Relaxed structures from a DFT study of Mn on B's site in BP (F-43m)

They can include metastable forms and reference structures, such as a clean host or a free molecule. Learned potentials proposed many of the starting structures, and made any amorphous part.

A periodic cell (B63MnP64, charge +1, atomic moments summing to 2.7 μB), relaxed in r2SCAN:
128
Lattice="-9.0723 0 9.0723 0 9.0723 9.0723 -9.0723 9.0723 0" pbc="T T T"
B -6.778 6.787 0.01
B -2.29 0.021 2.288
B -2.265 4.527 2.261
B -9.058 6.784 2.294
B -4.527 6.795 2.268
B -6.735 9.058 2.334
B -9.075 11.358 2.297
P -3.4 3.398 3.396
P -5.668 5.668 3.399
P -7.929 7.937 3.418
P -10.202 10.207 3.412
B -4.536 0.013 4.532
B -9.067 4.539 4.528
B -4.535 4.53 4.532
B -0.007 4.537 4.535
B -11.337 6.804 4.535
B -6.8 6.795 4.542
B -2.27 6.796 4.527
B -9.069 9.068 4.542
B -4.537 9.066 4.532
B -11.339 11.34 4.537
B -6.8 11.337 4.539
P -5.671 3.399 5.667
P -7.938 5.668 5.67
P -3.403 5.669 5.665
P -10.205 7.937 5.672
P -5.671 7.938 5.668
P -12.47 10.208 5.67
P -7.936 10.208 5.671
P -10.205 12.475 5.67
B -2.337 9.066 6.73
B -6.782 0.021 6.777
B -6.806 4.527 6.803
B -2.268 4.534 6.8
B -13.605 6.805 6.804
B -9.071 6.799 6.803
B -4.542 6.796 6.799
B -0.014 6.79 6.778
B -11.338 9.071 6.803
B -6.805 9.067 6.802
B -13.604 11.34 6.801
B -9.072 11.338 6.803
B -4.544 11.339 6.796
B -6.808 13.61 6.804
P -7.945 3.396 7.935
P -10.206 5.669 7.934
P -5.675 5.668 7.933
P -12.469 7.938 7.936
P -7.939 7.937 7.935
P -3.417 7.942 7.924
P -14.728 10.207 7.937
P -10.205 10.207 7.936
P -5.676 10.208 7.931
P -12.471 12.474 7.935
P -7.939 12.475 7.935
P -10.205 14.739 7.934
Mn -9.081 0.096 9.068
B -9.072 4.53 9.068
B -4.534 4.536 9.06
B -11.338 6.799 9.069
B -6.806 6.799 9.068
B -2.289 6.79 9.053
B -13.6 9.069 9.072
B -9.072 9.069 9.068
B -4.543 9.069 9.065
B -11.338 11.339 9.069
B -6.806 11.339 9.068
B -15.845 11.357 9.064
B -2.307 11.367 9.064
B -9.072 13.607 9.069
B -4.541 13.611 9.073
P -10.203 3.396 10.195
P -12.47 5.667 10.201
P -7.94 5.668 10.201
P -14.723 7.937 10.21
P -10.205 7.938 10.199
P -5.676 7.939 10.199
P -12.468 10.207 10.203
P -7.94 10.207 10.199
P -3.414 10.209 10.194
P -14.723 12.49 10.21
P -10.205 12.475 10.201
P -5.673 12.475 10.2
P -12.488 14.733 10.204
P -7.937 14.737 10.203
P -10.306 16.903 10.318
P -16.836 10.294 10.378
B -6.803 4.537 11.338
B -9.074 6.799 11.334
B -4.54 6.805 11.334
B -11.338 9.067 11.335
B -6.806 9.071 11.334
B -13.601 11.337 11.34
B -9.071 11.339 11.334
B -4.539 11.339 11.335
B -11.336 13.61 11.334
B -6.802 13.605 11.338
P -10.208 5.668 12.465
P -12.472 7.937 12.468
P -7.941 7.939 12.462
P -14.708 10.206 12.503
P -10.208 10.209 12.462
P -5.674 10.209 12.465
P -17.003 12.491 12.491
P -12.474 12.481 12.468
P -7.939 12.475 12.467
P -14.743 14.744 12.47
P -10.205 14.732 12.485
P -12.49 17.005 12.485
B -6.808 6.805 13.599
B -9.075 9.07 13.595
B -11.344 11.339 13.595
B -6.804 11.34 13.601
B -13.609 13.61 13.605
P -10.215 7.942 14.721
P -12.509 10.208 14.701
P -7.945 10.21 14.724
P -14.745 12.48 14.74
P -10.212 12.496 14.712
P -17.009 14.733 14.724
P -12.475 14.746 14.738
P -14.728 17.005 14.722
B -9.077 11.369 15.83
B -11.342 13.611 15.87
P -10.384 10.316 16.824
P -16.9 16.908 16.907
P -12.498 12.495 16.999
P -14.73 14.733 17.006

A periodic cell (B63MnP64, charge +2, atomic moments summing to 2 μB), relaxed in r2SCAN:
128
Lattice="-9.0723 0 9.0723 0 9.0723 9.0723 -9.0723 9.0723 0" pbc="T T T"
B -2.3 2.3 0.023
B -4.537 4.537 0.013
B -6.775 6.775 0.021
B -2.297 0.018 2.299
B -4.539 2.272 2.273
B -0.021 2.3 2.301
B -6.801 4.534 2.273
B -2.272 4.54 2.273
B -9.055 6.777 2.298
B -4.533 6.801 2.273
B -6.775 9.053 2.3
P -3.403 3.403 3.404
P -5.669 5.67 3.404
P -7.938 7.937 3.419
P -10.207 10.205 3.42
B -4.536 0.011 4.537
B -6.802 2.271 4.534
B -2.272 2.272 4.54
B -9.062 4.537 4.537
B -4.537 4.537 4.539
B -0.012 4.537 4.539
B -11.338 6.807 4.542
B -6.802 6.801 4.542
B -2.271 6.802 4.533
B -9.072 9.072 4.544
B -4.537 9.06 4.538
B -6.807 11.338 4.543
P -5.671 3.402 5.671
P -7.938 5.671 5.673
P -3.401 5.671 5.671
P -10.205 7.939 5.678
P -5.672 7.936 5.674
P -12.472 10.206 5.674
P -7.939 10.204 5.677
P -10.207 12.471 5.674
B -6.775 0.018 6.776
B -9.052 2.3 6.775
B -4.534 2.271 6.802
B -11.339 4.541 6.807
B -6.802 4.541 6.803
B -2.272 4.533 6.802
B -13.603 6.806 6.807
B -9.071 6.805 6.807
B -4.54 6.801 6.803
B -0.019 6.775 6.776
B -11.34 9.074 6.807
B -6.805 9.07 6.807
B -2.298 9.052 6.776
B -9.073 11.34 6.807
B -4.541 11.338 6.808
B -6.806 13.603 6.807
P -7.938 3.418 7.94
P -10.206 5.675 7.941
P -5.672 5.671 7.939
P -12.469 7.938 7.941
P -7.939 7.939 7.941
P -3.417 7.936 7.94
P -14.727 10.205 7.941
P -10.205 10.205 7.94
P -5.675 10.205 7.941
P -12.472 12.471 7.939
P -7.939 12.469 7.941
P -10.207 14.727 7.94
Mn -9.067 0.015 9.065
B -6.773 2.3 9.056
B -9.073 4.544 9.074
B -4.535 4.537 9.063
B -11.341 6.804 9.076
B -6.805 6.805 9.072
B -2.297 6.776 9.057
B -13.602 9.072 9.075
B -9.073 9.073 9.075
B -4.542 9.072 9.073
B -11.34 11.34 9.073
B -6.804 11.34 9.075
B -9.073 13.603 9.074
P -10.206 3.418 10.209
P -12.473 5.671 10.209
P -7.939 5.675 10.207
P -14.727 7.938 10.209
P -10.206 7.938 10.207
P -5.676 7.939 10.207
P -12.469 10.204 10.208
P -7.939 10.206 10.207
P -3.418 10.205 10.209
P -14.722 12.494 10.216
P -10.205 12.468 10.207
P -5.672 12.472 10.209
P -12.492 14.723 10.216
P -7.939 14.727 10.209
P -16.881 10.339 10.339
P -10.33 16.888 10.331
B -6.806 4.541 11.34
B -9.074 6.805 11.342
B -4.541 6.807 11.339
B -11.34 9.07 11.342
B -6.806 9.074 11.341
B -13.604 11.339 11.34
B -9.072 11.339 11.342
B -11.339 13.604 11.34
P -10.207 5.67 12.474
P -12.474 7.937 12.475
P -7.939 7.938 12.471
P -14.723 10.215 12.495
P -10.207 10.205 12.471
P -5.672 10.207 12.473
P -17.001 12.494 12.496
P -12.475 12.474 12.475
P -7.938 12.472 12.474
P -14.74 14.74 12.476
P -10.215 14.724 12.494
P -12.493 17.002 12.495
B -6.805 6.805 13.604
B -9.073 9.072 13.604
B -11.339 11.34 13.606
B -13.609 13.607 13.611
P -10.207 7.937 14.729
P -12.493 10.215 14.726
P -7.939 10.205 14.728
P -14.743 12.473 14.744
P -10.214 12.493 14.725
P -17 14.723 14.726
P -12.474 14.742 14.742
P -14.723 17.001 14.725
P -10.338 10.339 16.882
P -16.881 16.88 16.883
P -12.494 12.493 17.003
P -14.724 14.723 17.002

A periodic cell (B63MnP64), relaxed in r2SCAN with forces of up to 0.27 eV/Å left:
128
Lattice="-9.0723 0 9.0723 0 9.0723 9.0723 -9.0723 9.0723 0" pbc="T T T"
B -2.295 2.295 0
B -4.537 4.536 -0.001
B -6.777 6.777 0
B -2.293 0.002 2.291
B -0.003 2.293 2.293
B -9.07 6.779 2.292
B -6.778 9.069 2.294
P -3.399 3.4 3.4
P -5.673 5.672 3.4
P -7.941 7.939 3.404
P -10.206 10.203 3.402
B -6.803 2.268 4.534
B -9.073 4.538 4.535
B -4.535 4.536 4.531
B -6.807 6.806 4.536
B -9.074 9.072 4.538
B -4.538 9.072 4.535
B -11.338 11.338 4.536
B -6.803 11.342 4.538
P -5.669 3.403 5.669
P -7.938 5.669 5.669
P -3.402 5.669 5.669
P -10.208 7.936 5.67
P -5.67 7.937 5.67
P -12.477 10.206 5.667
P -7.938 10.207 5.671
P -10.207 12.475 5.667
B -6.777 0.004 6.776
B -9.067 2.296 6.774
B -4.535 2.268 6.803
B -11.339 4.537 6.804
B -6.804 4.538 6.804
B -2.268 4.534 6.803
B -13.606 6.805 6.803
B -9.071 6.805 6.803
B -4.537 6.804 6.804
B -0.004 6.777 6.776
B -11.341 9.075 6.802
B -6.805 9.071 6.803
B -2.297 9.067 6.774
B -9.075 11.34 6.803
B -4.538 11.339 6.804
B -6.805 13.606 6.804
P -7.939 3.406 7.938
P -10.206 5.673 7.938
P -5.669 5.668 7.938
P -12.472 7.938 7.937
P -7.938 7.938 7.94
P -3.408 7.939 7.939
P -14.739 10.205 7.936
P -10.207 10.206 7.939
P -5.673 10.206 7.938
P -12.477 12.476 7.938
P -7.939 12.471 7.937
P -10.206 14.738 7.937
B -6.778 2.294 9.066
B -9.073 4.538 9.071
B -4.536 4.536 9.074
B -11.341 6.805 9.073
B -6.803 6.803 9.071
B -2.293 6.779 9.066
B -13.607 9.072 9.07
B -9.072 9.073 9.073
B -4.538 9.073 9.072
B -11.342 11.343 9.071
B -6.804 11.341 9.074
B -9.072 13.607 9.071
P -10.205 3.404 10.203
P -12.475 5.669 10.206
P -7.937 5.67 10.205
P -14.74 7.939 10.203
P -10.206 7.938 10.207
P -5.67 7.937 10.206
P -12.474 10.207 10.205
P -7.938 10.206 10.208
P -3.403 10.205 10.204
P -14.73 12.486 10.204
P -10.206 12.474 10.205
P -5.669 12.475 10.207
P -12.486 14.731 10.204
P -7.939 14.741 10.203
P -16.927 10.289 10.287
P -10.287 16.929 10.284
B -11.338 4.537 11.337
B -6.803 4.537 11.339
B -13.608 6.806 11.338
B -9.072 6.803 11.34
B -4.538 6.803 11.34
B -11.342 9.072 11.34
B -6.802 9.073 11.341
B -13.606 11.342 11.34
B -9.071 11.343 11.34
B -4.536 11.339 11.338
B -11.341 13.607 11.339
B -6.806 13.609 11.338
P -10.205 5.668 12.474
P -12.475 7.938 12.474
P -7.938 7.938 12.472
P -14.73 10.207 12.486
P -10.205 10.206 12.471
P -5.668 10.206 12.475
P -17.01 12.486 12.485
P -12.472 12.473 12.474
P -7.938 12.476 12.475
P -14.744 14.742 12.474
P -10.207 14.73 12.486
P -12.486 17.01 12.485
B -9.071 4.535 13.607
B -11.34 6.804 13.606
B -6.804 6.804 13.606
B -9.071 9.072 13.605
B -4.535 9.07 13.606
B -11.339 11.339 13.605
B -13.608 13.608 13.607
B -11.343 15.875 13.61
P -10.205 7.938 14.736
P -12.488 10.206 14.727
P -7.937 10.205 14.737
P -14.742 12.474 14.744
P -10.206 12.488 14.727
P -17.01 14.728 14.727
P -12.475 14.74 14.744
P -14.729 17.011 14.727
P -10.293 10.292 16.92
P -16.927 16.926 16.924
P -12.489 12.488 17.008
P -14.728 14.728 17.008
Mn -9.073 9.079 18.128

A periodic cell (B63MnP64, charge -1, atomic moments summing to 0.7 μB), relaxed in r2SCAN with forces of up to 0.11 eV/Å left:
128
Lattice="-9.0723 0 9.0723 0 9.0723 9.0723 -9.0723 9.0723 0" pbc="T T T"
B -9.062 11.35 2.288
P -3.398 3.397 3.398
P -5.669 5.668 3.399
P -7.936 7.936 3.403
P -10.203 10.202 3.4
B -4.535 4.532 4.534
B -6.805 6.802 4.538
B -9.07 9.07 4.535
B -11.335 11.336 4.534
P -5.67 3.397 5.67
P -7.938 5.665 5.669
P -3.4 5.669 5.669
P -10.205 7.936 5.668
P -5.669 7.936 5.668
P -12.473 10.204 5.668
P -7.937 10.205 5.668
P -10.204 12.474 5.668
B -6.808 4.528 6.807
B -9.072 6.801 6.803
B -4.535 6.804 6.805
B -11.34 9.07 6.803
B -6.803 9.072 6.803
B -13.607 11.335 6.806
B -9.07 11.341 6.803
B -11.336 13.608 6.805
P -7.944 3.388 7.939
P -10.205 5.666 7.936
P -5.67 5.666 7.936
P -12.475 7.936 7.937
P -7.937 7.936 7.936
P -3.398 7.939 7.934
P -14.743 10.202 7.937
P -10.206 10.206 7.936
P -5.668 10.206 7.936
P -12.474 12.474 7.937
P -7.937 12.477 7.937
P -10.204 14.746 7.937
B -9.071 4.528 9.069
B -11.339 6.801 9.069
B -6.803 6.802 9.07
B -13.608 9.07 9.07
B -9.072 9.071 9.07
B -4.532 9.071 9.069
B -15.854 11.349 9.078
B -11.339 11.34 9.071
B -6.803 11.34 9.069
B -13.605 13.61 9.073
B -9.071 13.611 9.07
B -11.35 15.864 9.075
P -10.201 3.387 10.197
P -12.472 5.665 10.203
P -7.938 5.665 10.202
P -14.741 7.936 10.205
P -10.206 7.936 10.205
P -5.668 7.937 10.202
P -12.475 10.205 10.203
P -7.937 10.206 10.205
P -3.397 10.203 10.201
P -14.732 12.483 10.197
P -10.206 12.476 10.203
P -5.669 12.475 10.203
P -12.479 14.739 10.197
P -7.937 14.743 10.204
P -16.917 10.238 10.296
P -10.239 16.953 10.266
B -11.333 4.527 11.332
B -6.803 4.533 11.337
B -13.605 6.803 11.336
B -9.07 6.801 11.337
B -4.535 6.804 11.338
B -11.339 9.072 11.337
B -6.803 9.07 11.338
B -13.609 11.341 11.337
B -9.073 11.34 11.337
B -4.535 11.335 11.334
B -11.34 13.612 11.335
B -6.806 13.606 11.336
B -15.835 9.073 11.379
B -9.074 15.854 11.361
B -11.354 18.138 11.357
P -10.205 5.665 12.47
P -12.472 7.936 12.471
P -7.938 7.936 12.473
P -14.725 10.2 12.487
P -10.206 10.205 12.473
P -5.668 10.204 12.472
P -17.014 12.483 12.482
P -12.473 12.475 12.466
P -7.939 12.473 12.472
P -14.742 14.741 12.469
P -10.201 14.736 12.478
P -12.482 17.014 12.48
B -11.336 6.803 13.605
B -6.802 6.802 13.605
B -13.614 9.073 13.599
B -9.072 9.07 13.607
B -15.875 11.34 13.606
B -11.344 11.343 13.6
B -6.805 11.336 13.605
B -18.14 13.61 13.609
B -13.608 13.608 13.603
B -9.076 13.616 13.597
B -11.34 15.877 13.605
B -13.608 18.14 13.606
P -10.206 7.938 14.741
P -12.502 10.2 14.71
P -7.939 10.204 14.741
P -14.744 12.475 14.739
P -10.203 12.497 14.714
P -17.013 14.737 14.733
P -12.473 14.743 14.738
P -14.733 17.012 14.73
B -11.395 9.073 15.816
B -9.078 11.377 15.826
B -13.612 11.342 15.87
B -15.875 13.61 15.873
B -11.342 13.61 15.871
B -18.138 15.862 15.86
B -13.608 15.875 15.872
B -15.856 18.138 15.856
P -10.361 10.331 16.846
P -12.498 12.497 17.011
P -14.736 14.737 17.012
P -16.949 16.955 16.971
Mn -9.123 9.158 18.087
B -11.384 11.375 18.133
B -13.617 13.616 18.138
B -15.854 15.855 18.139

A periodic cell (B63MnP64, charge +1, atomic moments summing to 2.7 μB), relaxed in r2SCAN:
128
Lattice="-9.0723 0 9.0723 0 9.0723 9.0723 -9.0723 9.0723 0" pbc="T T T"
Mn -0.038 0.062 0.028
B -4.54 4.541 0.002
B -6.785 6.785 0.012
B -2.295 0.006 2.29
B -0.002 2.295 2.292
B -9.059 6.768 2.297
B -6.753 9.062 2.312
P -3.399 3.399 3.396
P -5.669 5.668 3.398
P -7.936 7.938 3.408
P -10.199 10.202 3.403
B -4.538 0.008 4.534
B -2.265 2.266 4.53
B -9.064 4.538 4.53
B -4.535 4.534 4.53
B -0.006 4.54 4.534
B -11.34 6.805 4.536
B -6.802 6.802 4.534
B -9.07 9.071 4.538
B -4.536 9.065 4.53
P -5.67 3.4 5.666
P -7.936 5.671 5.667
P -3.402 5.668 5.665
P -10.204 7.937 5.671
P -5.671 7.937 5.667
P -12.47 10.207 5.667
P -7.936 10.207 5.669
P -10.204 12.471 5.666
B -2.32 9.061 6.747
B -6.784 0.013 6.78
B -9.064 2.303 6.76
B -4.533 2.268 6.797
B -11.34 4.541 6.8
B -6.803 4.536 6.798
B -2.27 4.53 6.795
B -13.608 6.808 6.803
B -9.07 6.803 6.801
B -4.54 6.801 6.796
B -0.016 6.785 6.78
B -11.338 9.073 6.801
B -6.804 9.071 6.8
B -9.071 11.34 6.8
B -4.542 11.341 6.798
B -6.807 13.61 6.803
P -7.937 3.406 7.934
P -10.205 5.671 7.934
P -5.671 5.67 7.933
P -12.469 7.938 7.936
P -7.937 7.938 7.935
P -3.414 7.936 7.931
P -14.731 10.208 7.937
P -10.204 10.207 7.935
P -5.673 10.206 7.933
P -12.473 12.472 7.934
P -7.939 12.472 7.935
P -10.21 14.729 7.933
B -6.763 2.304 9.061
B -9.07 4.537 9.066
B -4.535 4.537 9.061
B -11.338 6.804 9.068
B -6.805 6.803 9.067
B -2.304 6.766 9.055
B -13.602 9.073 9.069
B -9.071 9.072 9.067
B -4.541 9.07 9.065
B -11.339 11.341 9.067
B -6.804 11.34 9.068
B -2.299 11.368 9.071
B -9.073 13.605 9.068
P -10.202 3.405 10.198
P -12.471 5.67 10.201
P -7.939 5.671 10.201
P -14.728 7.938 10.205
P -10.205 7.939 10.201
P -5.674 7.938 10.201
P -12.469 10.207 10.203
P -7.939 10.206 10.201
P -3.409 10.203 10.197
P -14.718 12.497 10.206
P -10.206 12.472 10.202
P -5.67 12.471 10.201
P -12.495 14.722 10.206
P -7.937 14.729 10.205
P -16.839 10.328 10.346
P -10.33 16.86 10.322
B -11.339 4.535 11.334
B -6.804 4.541 11.335
B -13.603 6.8 11.337
B -9.073 6.804 11.333
B -4.54 6.805 11.335
B -11.338 9.071 11.335
B -6.805 9.073 11.334
B -13.602 11.341 11.337
B -9.071 11.34 11.335
B -4.535 11.339 11.335
B -11.34 13.605 11.335
B -6.8 13.603 11.338
P -10.206 5.669 12.467
P -12.472 7.937 12.467
P -7.94 7.938 12.466
P -14.716 10.208 12.496
P -10.206 10.207 12.466
P -5.671 10.206 12.467
P -17.005 12.493 12.49
P -12.474 12.475 12.47
P -7.938 12.472 12.469
P -14.744 14.744 12.473
P -10.211 14.724 12.489
P -12.492 17.005 12.488
B -11.342 6.8 13.598
B -6.807 6.808 13.604
B -9.073 9.072 13.598
B -15.874 11.342 13.609
B -11.341 11.341 13.598
B -6.802 11.341 13.601
B -13.608 13.611 13.605
P -10.21 7.938 14.724
P -12.502 10.208 14.71
P -7.941 10.207 14.726
P -14.744 12.478 14.74
P -10.211 12.497 14.714
P -17.009 14.732 14.727
P -12.476 14.745 14.741
P -14.73 17.009 14.727
P -10.356 10.33 16.833
P -16.914 16.909 16.911
P -12.496 12.494 17.001
P -14.731 14.732 17.005

A periodic cell (B26MnP27, charge +2, net moment 2 μB), relaxed in HSE06 with forces of up to 0.19 eV/Å left:
54
Lattice="-6.8043 0 6.8043 0 6.8043 6.8043 -6.8043 6.8043 0" pbc="T T T"
B -2.283 2.285 0.005
B -4.52 4.521 0.004
Mn -6.803 6.805 0.159
B -2.303 0.032 2.296
B -4.534 2.273 2.263
B -0.022 2.308 2.298
B -6.781 4.499 2.298
B -4.5 6.774 2.296
P -3.402 3.403 3.389
P -5.676 5.675 3.406
P -7.931 7.936 3.406
B -4.524 0.036 4.518
B -6.776 2.278 4.518
B -2.266 2.272 4.527
B -9.069 4.538 4.549
B -4.537 4.535 4.528
B -0.027 4.528 4.518
B -6.804 6.805 4.539
B -2.279 6.77 4.517
B -4.538 9.073 4.549
P -5.675 3.42 5.659
P -7.934 5.675 5.667
P -3.422 5.674 5.658
P -10.185 7.937 5.658
P -5.673 7.936 5.667
P -7.932 10.191 5.659
B -4.5 2.303 6.754
B -6.804 4.542 6.804
B -2.303 4.503 6.754
B -9.069 6.804 6.804
B -4.539 6.807 6.804
B -6.803 9.069 6.804
P -7.938 3.413 7.923
P -10.195 5.667 7.923
P -5.674 5.677 7.926
P -7.933 7.934 7.925
P -3.413 7.943 7.923
P -5.67 10.198 7.924
P -10.206 10.207 7.962
P -12.284 8.13 8.099
P -8.128 12.286 8.099
B -9.073 4.534 9.068
B -4.547 4.55 9.074
B -6.804 6.805 9.066
B -9.06 9.061 9.074
P -7.937 5.669 10.181
P -5.67 7.941 10.181
P -10.196 7.951 10.216
P -12.464 10.22 10.216
P -7.947 10.195 10.216
P -10.215 12.464 10.216
P -8.04 8.037 12.345
P -12.371 12.378 12.344
P -10.206 10.208 12.471

A periodic cell (B26MnP27, charge +1, net moment 3 μB), relaxed in HSE06 with forces of up to 0.20 eV/Å left:
54
Lattice="-6.8043 0 6.8043 0 6.8043 6.8043 -6.8043 6.8043 0" pbc="T T T"
B -2.314 2.317 0.018
B -4.49 4.49 0.019
B -2.29 0.022 2.283
B -4.542 2.264 2.285
B -0.016 2.294 2.284
B -6.787 4.513 2.283
B -2.261 4.543 2.285
B -4.513 6.785 2.283
P -3.401 3.403 3.399
P -5.675 5.676 3.401
P -7.932 7.935 3.4
B -6.804 2.295 4.525
B -9.071 4.537 4.541
B -4.54 4.54 4.534
B -11.317 6.812 4.527
B -6.804 6.805 4.54
B -2.29 6.799 4.527
B -9.068 9.071 4.534
B -4.536 9.074 4.541
B -6.803 11.316 4.525
P -5.68 3.42 5.662
P -7.938 5.672 5.663
P -3.419 5.679 5.662
P -10.188 7.932 5.662
P -5.669 7.939 5.662
P -7.928 10.19 5.662
B -4.512 2.294 6.763
B -6.805 4.548 6.81
B -2.291 4.513 6.763
B -9.063 6.803 6.81
B -4.545 6.808 6.81
B -6.802 9.063 6.81
P -7.941 3.421 7.932
P -10.189 5.666 7.932
P -5.671 5.675 7.939
P -7.936 7.936 7.939
P -3.418 7.945 7.932
P -10.206 10.208 7.944
P -5.666 10.19 7.932
P -12.331 8.084 8.065
P -8.081 12.331 8.066
B -4.54 4.541 9.077
B -6.804 6.805 9.081
B -9.068 9.07 9.077
P -7.929 5.677 10.212
P -10.205 7.939 10.205
P -5.679 7.933 10.212
P -12.476 10.206 10.203
P -7.935 10.209 10.203
P -10.206 12.476 10.206
P -8.106 8.112 12.372
P -12.305 12.303 12.372
P -10.206 10.208 12.477
Mn -6.804 6.805 13.6

A periodic cell (B26MnP27), relaxed in HSE06:
54
Lattice="-6.8043 0 6.8043 0 6.8043 6.8043 -6.8043 6.8043 0" pbc="T T T"
Mn -6.796 6.798 0.047
B -2.284 0.004 2.286
B -6.79 4.506 2.286
B -4.504 6.787 2.286
P -3.394 3.396 3.389
P -5.665 5.665 3.391
P -7.928 7.931 3.391
B -4.531 4.532 4.532
B -6.796 6.798 4.532
B -9.061 9.064 4.532
P -5.668 3.397 5.656
P -7.93 5.664 5.658
P -3.397 5.668 5.656
P -10.196 7.928 5.656
P -5.662 7.932 5.658
P -7.925 10.199 5.656
B -4.511 2.28 6.783
B -6.796 4.53 6.8
B -2.277 4.512 6.783
B -9.064 6.797 6.8
B -4.528 6.799 6.8
B -6.796 9.066 6.8
P -7.932 3.395 7.92
P -10.198 5.66 7.921
P -5.663 5.665 7.926
P -7.929 7.931 7.926
P -3.394 7.936 7.92
P -10.198 10.2 7.926
P -5.66 10.2 7.92
P -12.371 8.027 8.026
P -8.026 12.374 8.026
B -6.803 2.286 9.09
B -9.062 4.531 9.065
B -6.796 6.798 9.069
B -9.062 9.064 9.069
B -4.531 9.065 9.065
B -11.335 11.337 9.069
P -7.929 5.664 10.194
P -10.193 7.927 10.2
P -5.664 7.932 10.194
P -12.472 10.205 10.198
P -7.925 10.195 10.198
P -10.204 12.473 10.2
B -9.077 6.796 11.321
B -11.333 9.066 11.337
B -6.799 9.081 11.32
B -13.598 11.32 11.32
B -9.064 11.334 11.337
B -11.319 13.604 11.321
P -8.007 8.009 12.391
P -12.39 12.391 12.391
P -10.198 10.2 12.467
B -9.087 9.089 13.591
B -11.31 11.311 13.591

A periodic cell (B26MnP27, charge -1, net moment 1 μB), relaxed in HSE06:
54
Lattice="-6.8043 0 6.8043 0 6.8043 6.8043 -6.8043 6.8043 0" pbc="T T T"
P -3.397 3.402 3.39
P -5.668 5.673 3.377
P -7.93 7.936 3.377
B -4.537 4.543 4.53
B -6.799 6.804 4.525
B -9.061 9.066 4.53
P -5.67 3.402 5.654
P -7.933 5.671 5.653
P -3.396 5.675 5.654
P -10.202 7.933 5.654
P -5.665 7.938 5.653
P -7.928 10.206 5.654
B -4.525 2.275 6.793
B -6.8 4.537 6.8
B -2.268 4.529 6.792
B -9.067 6.802 6.8
B -4.531 6.806 6.8
B -6.797 9.071 6.8
P -7.935 3.401 7.923
P -10.204 5.667 7.923
P -5.665 5.671 7.927
P -7.933 7.938 7.927
P -3.394 7.941 7.924
P -10.201 10.206 7.908
P -5.663 10.208 7.923
P -12.434 7.974 7.966
P -7.967 12.438 7.966
B -9.059 4.544 9.072
B -11.33 6.811 9.068
B -6.799 6.804 9.074
B -13.595 9.078 9.068
B -9.07 9.075 9.064
B -4.538 9.065 9.072
B -11.332 11.337 9.064
B -6.806 11.335 9.068
B -9.072 13.602 9.069
P -7.926 5.675 10.211
P -10.209 7.929 10.181
P -5.671 7.933 10.211
P -12.478 10.196 10.179
P -7.924 10.216 10.179
P -10.193 12.483 10.181
B -9.095 6.823 11.318
B -11.334 9.073 11.331
B -6.819 9.106 11.315
B -13.583 11.307 11.316
B -9.067 11.34 11.33
B -11.307 13.59 11.318
P -8.074 8.088 12.385
P -12.329 12.326 12.386
P -10.201 10.207 12.468
Mn -6.799 6.805 13.468
B -9.11 9.118 13.597
B -11.292 11.295 13.597

A periodic cell (B26MnP27, charge +4), relaxed in HSE06:
54
Lattice="-6.8043 0 6.8043 0 6.8043 6.8043 -6.8043 6.8043 0" pbc="T T T"
B -2.299 2.317 0.023
B -4.492 4.504 0.021
B -0.03 2.25 2.239
B -4.558 6.772 2.238
B -2.294 0.042 2.303
B -4.531 2.275 2.272
B -6.77 4.51 2.302
B -2.273 4.534 2.269
P -3.396 3.41 3.422
P -5.667 5.678 3.429
P -7.929 7.947 3.43
B -4.504 0.029 4.511
B -6.778 2.305 4.51
B -2.271 2.277 4.524
B -9.063 4.547 4.541
B -4.529 4.535 4.524
B -6.796 6.813 4.543
P -5.671 3.426 5.684
P -7.931 5.679 5.683
P -3.421 5.693 5.696
P -10.184 7.941 5.686
P -5.662 7.944 5.683
P -7.913 10.191 5.697
Mn -0.694 6.113 6.09
B -4.557 2.25 6.765
B -2.283 4.52 6.796
B -6.799 4.554 6.802
B -9.059 6.809 6.801
B -4.532 6.826 6.814
B -6.784 9.073 6.812
P -5.664 5.68 7.949
P -7.929 7.945 7.949
P -7.934 3.427 7.951
P -10.185 5.676 7.951
P -12.458 7.958 7.951
P -3.405 7.952 7.959
P -10.223 10.19 7.963
P -5.658 10.206 7.96
P -8.021 12.392 8.123
B -4.539 4.544 9.064
B -6.789 6.819 9.064
B -9.066 9.07 9.063
P -7.921 5.686 10.195
P -5.663 7.947 10.224
P -10.221 7.96 10.196
P -12.454 10.194 10.193
P -7.95 10.208 10.219
P -10.207 12.463 10.218
B -6.802 4.514 11.308
B -9.088 6.807 11.314
B -11.338 9.078 11.345
P -8.032 8.121 12.421
P -12.299 12.382 12.428
P -10.199 10.215 12.48

A periodic cell (B26MnP27, charge +4, net moment 2 μB), relaxed in HSE06:
54
Lattice="-6.8043 0 6.8043 0 6.8043 6.8043 -6.8043 6.8043 0" pbc="T T T"
B -4.505 4.522 0.019
B -2.293 0.036 2.308
B -4.523 2.282 2.275
B -0.025 2.266 2.258
B -6.774 4.514 2.306
B -4.544 6.774 2.255
P -3.392 3.414 3.417
P -5.669 5.678 3.427
P -7.928 7.944 3.427
B -4.505 0.037 4.524
B -6.773 2.304 4.523
B -2.267 2.278 4.53
B -9.065 4.544 4.547
B -4.527 4.54 4.53
B -6.796 6.813 4.542
B -4.537 9.074 4.549
P -5.669 3.43 5.677
P -7.928 5.683 5.689
P -3.441 5.688 5.688
P -10.181 7.941 5.678
P -5.667 7.943 5.693
P -7.921 10.168 5.688
Mn -0.849 5.955 5.973
B -9.087 2.303 6.821
B -4.552 2.254 6.761
B -6.796 4.553 6.801
B -9.058 6.813 6.803
B -4.533 6.826 6.818
B -6.785 9.075 6.82
B -9.111 11.303 6.82
P -7.93 3.423 7.945
P -10.188 5.677 7.943
P -5.666 5.684 7.951
P -7.927 7.942 7.952
P -12.389 8.026 8.023
P -3.399 7.953 7.954
P -10.223 10.191 7.986
P -5.659 10.21 7.956
P -8.023 12.395 8.144
B -9.071 4.539 9.068
B -4.541 4.553 9.073
B -6.783 6.826 9.068
B -9.056 9.07 9.073
P -7.925 5.682 10.167
P -10.223 7.97 10.195
P -5.66 7.952 10.215
P -12.446 10.192 10.195
P -7.941 10.212 10.223
P -10.202 12.472 10.224
B -9.096 6.83 11.301
B -13.577 11.319 11.304
P -8.015 8.124 12.396
P -12.292 12.397 12.394
P -10.2 10.216 12.487
